Computed values

formula  symmetry  system  measured  theory  remark  result
NaMgBO3  C2/c  -  -  HSEsol  -  calculated largest E_g near the Fermi energy 5.536 eV; calculated energy gap between occupied and unoccupied states 5.536 eV
orthorhombic CdMgSe2  Pmn21, #31  -  -  PBEsol  -  lattice parameter a 4.260 angstrom; unit-cell parameter b 8.487 angstrom; unit-cell parameter c 6.008 angstrom; density 4.505 g cm⁻³; average nearest-neighbour interatomic distance 2.585 angstrom; closest atom–atom distance 2.568 angstrom
Ga2PAs  -  (100) film, about 8 Å thick ({11-20} on the underlying hexagonal axes)  -  PBE  -  ionization potential 5.35 eV
low quartz (O2Si)  -  (0001) facet, 7.3 Å slab  bulk O2Si (quartz, P3121): band gap 9.0 eV (approximate)  PBE  -  calculated band gap 3.88 eV
monoclinic BiLi2S4Sc(0 1 0)  C2/m, #12  9.5 Å slab  -  HSEsol  -  calculated minimum direct band gap 2.048 eV
orthorhombic InN3Sc2(0 1 0)  Immm, #71  9.2 Å slab  -  PBE  -  E_surf 0.94 J/m²
CrB-type BNb(0 0 1)  -  6.3 Å slab  BNb (Cmcm): work function 3.61 eV (298 K)  PBEsol  -  work function 3.61 eV
Y2ScInN4  I4/mmm  (100) surface, 11.9 Å film  -  PBE  -  average nearest-neighbour interatomic distance 2.286 angstrom; separation of the film's two opposite outermost atomic planes 9.586 angstrom; closest atom–atom distance 2.167 angstrom
monoclinic C5Si3Ta3  Cm, #8  -  -  RPBE  -  formation enthalpy 0.11 eV atom⁻¹
WC-type NV(11-20)  -  5.5 Å slab  -  PBEsol  -  DOS within ~0.2 eV of E_F 0.805 states/eV per atom
trigonal AsIn3PSb  P3m1, #156  -  -  HSE06+D3(BJ)  -  calculated band gap 0.00 eV
tetragonal C2Hf3N2Ti(1 1 0)  P4mm, #99  9.1 Å slab  -  r²SCAN  -  E_surf 1.58 J/m²
hexagonal AlCu(11-20)  P-6m2, #187  9.8 Å slab  -  PBE  -  average nearest-neighbour interatomic distance 2.510 angstrom; separation of the film's two opposite outermost atomic planes 8.370 angstrom; closest atom–atom distance 2.465 angstrom
monoclinic O3PdSe  P21/m, #11  freestanding sheet, thickness 1 layer  -  rev-vdW-DF2  -  effective mass of electrons 1.92 m_0
tetragonal HfO8Si2Zr  I-4m2, #119  germanium at the silicon position (site 1 of 2), 1 of 6 replaced  -  PBEsol  -  lattice parameter a 6.605 angstrom; unit-cell parameter c 6.020 angstrom; average distance from the impurity site to the 4 nearest atoms 1.732 angstrom; atomic volume change ΔΩ/Ω_0 1.263 %
cubic MoNa4O8W  F-43m, #216  -  -  PBEsol  -  hole effective mass (harmonic mean over directions) 5.051 m_0; isotropic shear modulus μ (Hill approximation) 30.21 GPa; E_Hill 76.70 GPa; highest zone-center phonon frequency of the computed cell 923.7 cm⁻¹; mixing energy relative to Na2WO4 and Na2MoO4 in the Fd-3m structure -0.093 meV atom⁻¹; Hill-averaged Poisson ratio 0.269
beta-LiPb  Pm-3m  (110) surface, 12.6 Å film  -  PBE  -  work function 3.75 eV
hexagonal N6NbTa5  P-62m, #189  carbon at the nitrogen position (next to 1 Nb and 4 Ta), 5.56% C doping  -  PBEsol  -  DOS within ~0.4 eV of E_F 0.094 states/eV per atom
Mn2NiZn  P4/mmm  (110) surface, 4.1 Å film  -  PBE  -  work function 4.07 eV
trigonal AlGa2In3N6  P3m1, #156  cadmium at the indium position (site 3 of 3), 1 of 9 replaced  -  PBEsol  -  substitution energy E_sub 2.16 eV
orthorhombic O5TiW(1 0 0)  Pmn21, #31  5.7 Å slab  -  HSEsol  -  electron affinity 5.10 eV
trigonal HfN2W  P-3m1, #164  -  -  PBE  doubtful: it includes the strain energy of another functional's geometry  formation enthalpy -0.76 eV atom⁻¹
WVN2  P-3m1  (10-10) surface, 7.3 Å film  -  PBE  -  average nearest-neighbour interatomic distance 2.046 angstrom; separation of the film's two opposite outermost atomic planes 6.125 angstrom; closest atom–atom distance 1.995 angstrom
graphite (C)  P63/mmc  -  volume 8.82 Å³/atom (diffraction)  r²SCAN+rVV10  -  average volume per atom 8.7 A^3/atom